lead tin sulfide PbSnS2 (space group #26), (1 1 0) face, 11.9 Å film by PBE => calculated band gap 0.9 eV; vs observed: bulk PbSnS2 (Pnma): optical gap 1.05 eV
palladium ditelluride (space group #205) by r2SCAN => volume 25 Å³/atom; vs observed: PdTe2 (P-3m1): volume 23.90 Å³/atom (113 K, diffraction)